DFT results

According to BEEF-vdW, FeMn3Co2Pt4 (space group Amm2) (remark: not the ground state) has a density of states within about 0.4 eV of the Fermi level of 1.015 states/eV per atom, a spin polarisation near the Fermi level of -9.53 % and a largest spin moment on one atom of 3.716 μB.
At the r2SCANh level, Ba replacing Rb (Ba_Rb) in RbBS3 (space group P21/c) (sublattice concentration 1/8) shows a calculated widest gap near the Fermi level of 1.798 eV, a calculated gap between filled and empty levels of 1.798 eV, a net spin moment of the cell of 1 μB and a largest spin moment on one atom of 0.335 μB.
At the WC level, a neutral Ba vacancy defect (v_Ba) in BaCoS2O8 (space group R-3) (supercell size: 48 atoms) (remark: doubtful) shows a calculated widest gap near the Fermi level of 1.117 eV.
At the rSCAN level, BaIn2O4 (space group P21/m) shows a volume of 16 Å³/atom. Measurements on BaIn2O4 (P21/c) find a volume of 14.68 Å³/atom (diffraction).
At the HSEsol level, the (11-20) surface of CaZn (space group R-3m) (slab thickness = 10.9 Å) shows a calculated band gap of 0.0 eV.
At the DFT (r2SCAN) level, the (110) surface of Ru4Pt3 (space group I4/mmm) (slab thickness = 5.7 Å) shows a mean distance to the nearest neighbour of 2.591 Å, a distance between the film's outermost nuclei of 3.786 Å and a shortest distance between two atoms of 2.520 Å.
According to AK13, Cr substituting for Ti in BaTiO3 (space group Amm2) (1 in 8) has a net spin moment of the cell of 1.999 μB and a largest spin moment on one atom of 2.049 μB.
According to hybrid DFT (HSE06), Mg2HfTi3O10 (space group Cm) has a lattice constant a of 9.855 Å, a lattice constant b of 3.791 Å, a lattice constant c of 10.08 Å and a β of the conventional cell of 91.02 °.
According to TPSS, BaCaZn2Ga2 (space group P-3m1) has a density of states within about 0.4 eV of the Fermi level of 0.532 states/eV per atom.
According to PET-OMat-S (machine-learned potential), the (11-20) surface of HfZrAsP (space group P-6m2) (3.7 Å film) has a surface energy of 1.2 J/m2.
According to TM, Pb replacing Al (Pb_Al) in WAl12 (space group Im-3) (sublattice concentration 1/24) has a density of states within about 0.4 eV of the Fermi level of 0.320 states/eV per atom.
According to DFT (PBEsol), W4Ir3RhNi16 (space group P-43m) has a density of states within about 0.4 eV of the Fermi level of 1.039 states/eV per atom and an energy of mixing from WRhNi4 and WIrNi4 in the F-43m structure of 0.334 meV/atom.
At the mTASK level, the (010) surface of NiCu4Al2 (space group Cm) (slab thickness = 8.9 Å) shows a density of states within about 0.2 eV of the Fermi level of 0.295 states/eV per atom.
At the hybrid DFT (HSE06) level, 2H-BaNiO3 shows a calculated band gap of 3.3 eV.
According to hybrid DFT (HSE06), chalcopyrite AgGaSe2 (space group I-42d) has a calculated widest gap near the Fermi level of 1.418 eV and a calculated gap between filled and empty levels of 1.418 eV. In the lab, AgGaSe2 (I-42d) shows a band gap of 1.83 eV (chalcopyrite, 300 K).
According to DFT (PBEsol), the (001) surface of Sr3Pd2Ge4 (space group C2/m) (slab thickness = 17.5 Å) has a work function of 3.5 eV.
At the AM05 level, a neutral Sr vacancy defect (v_Sr) (site 1 of 3) in Sr5Tl3 (space group Fmmm) (supercell size: 32 atoms) shows a density of states within about 0.4 eV of the Fermi level of 1.070 states/eV per atom.
According to TM, a neutral Ga vacancy defect (v_Ga) in YPt4GaAl2 (space group R-3m) (supercell size: 32 atoms) has a density of states within about 0.4 eV of the Fermi level of 0.344 states/eV per atom.
According to DFT (r2SCAN), NaBa3NbO6 (space group R-3c) has a lattice constant a of 10.30 Å and a lattice constant c of 11.92 Å. Measurements on NaBa3NbO6 (R-3c) find a = 10.266, c = 11.953 Å (Guinier-Simon X-ray powder diffraction).
At the r2SCAN+D3(BJ)-ATM level, the neutral O self-interstitial (O_i) in BaVO2H (space group P4/mmm) (pure-element reservoirs, 30-atom supercell) shows a formation energy of -2.9 eV.
At the hybrid DFT (HSE06) level, In3Ag5 (space group Amm2) shows a formation energy of -0.1 eV/atom.
According to PBEsol+DMFT, F replacing N (F_N) (next to 2 Hf, 3 Nb and 1 Zr) in HfZrNb2N4 (space group C2/m) (F doping level: 12.5%) has a largest lasting moment of a d shell in the paramagnet of 0.076 μB and a largest instantaneous moment of a d shell of 1.610 μB.
At the DFT (r2SCAN) level, Ni replacing Mn (Ni_Mn) in MnPd2In (space group Fm-3m) (sublattice concentration 1/8) shows a lattice constant a of 6.355 Å, a mean distance from the doped site to its 8 nearest neighbours of 2.728 Å and a change in volume per atom of -0.958 %.
According to DFT (r2SCAN), Ca2Ru3O8 (space group C2/m) has a density of states within about 0.4 eV of the Fermi level of 0.341 states/eV per atom, a spin polarisation near the Fermi level of -59.78 % and a largest spin moment on one atom of 1.282 μB.
At the optB88-vdW level, Mg2Si3O8 (space group C2/m) shows a mean electron effective mass of 0.41 m_e.
At the DFT (LDA) level, Cu2InBi2Se2O4 (space group I4/mmm) shows a density of states within about 0.4 eV of the Fermi level of 0.247 states/eV per atom.
According to DFT (PBEsol), VSi2 (space group Fddd) has a volume of 14 Å³/atom. Experimentally, VSi2 (P6422) has a volume of 12.82 Å³/atom (diffraction).
According to DFT (PBEsol), ScGaIn2N4 (space group Pm) has a volume of 14 Å³/atom.
At the DFT (r2SCAN) level, a (100) thin film of HfRhSi (~13 Å thick) shows a work function of 3.0 eV.
At the DFT (LDA) level, a 2D slab of HRhS2 (space group Pmn21) (1-layer-thick film) shows a formation energy of -0.5 eV/atom.
According to DFT (LDA), Te replacing Sb (Te_Sb) in famatinite (Cu3SbS4) (sublattice concentration 1/4) has a density of states within about 0.4 eV of the Fermi level of 0.345 states/eV per atom.
According to DFT (r2SCAN), a neutral Ca vacancy defect (v_Ca) in CaAg5In (space group I-4m2) (pure-element reservoirs, 28-atom supercell) has a formation energy of 2.2 eV.